[WC] GaBNP [Pmn2_1] (remark: doubtful: it includes the strain energy of another functional's geometry): ΔEf = -0.5 eV per atom
[PET-OMat-S+D3(BJ) (machine-learned potential)] InGa3Se2S2 [P3m1]: ΔEf = -0.6 eV per atom
[PBE] PbCdSSe [R3m] (remark: doubtful: it includes the strain energy of another functional's geometry): ΔEf = -0.5 eV per atom
[PBEsol] SrCl2 [Pnnm]: ΔEf = -2.5 eV per atom [expt.: SrCl2 (cubic, Fm-3m): formation enthalpy -828.9 kJ/mol (298 K)]
[LDA] TaNbSe2Te2 [Cm] (remark: doubtful: it includes the strain energy of another functional's geometry): ΔEf = -0.6 eV per atom
[r²SCAN] Pb2Si3Ge5 [I-4m2]: ΔEf = 0.2 eV per atom
[WC] NiLaSi2 [Cmcm] (remark: doubtful: it includes the strain energy of another functional's geometry): ΔEf = -0.9 eV per atom
[PBE] Ba3Sr3PbSnO2 [P-4m2] (remark: doubtful: it includes the strain energy of another functional's geometry): ΔEf = -1.4 eV per atom
[SCAN] cubic BP (remark: doubtful: it includes the strain energy of another functional's geometry): ΔEf = -0.5 eV per atom [expt.: formation enthalpy -27.6 kcal/mol (cubic, 298 K)]
[PBE+D3(BJ)] MoWS4 [Cm], freestanding sheet, 1 monolayer: ΔEf = -0.9 eV per atom
[PBE] PdNiPt2Ir4Si8 [Cm] (remark: doubtful: it includes the strain energy of another functional's geometry): ΔEf = -0.6 eV per atom
[PBE] PbCsI3 [P4/mbm]: ΔEf = -1.2 eV per atom [expt.: PbCsI3 (Pnma): formation enthalpy -538.9 kJ/mol, or -1.117 eV/atom (solution calorimetry in DMSO)]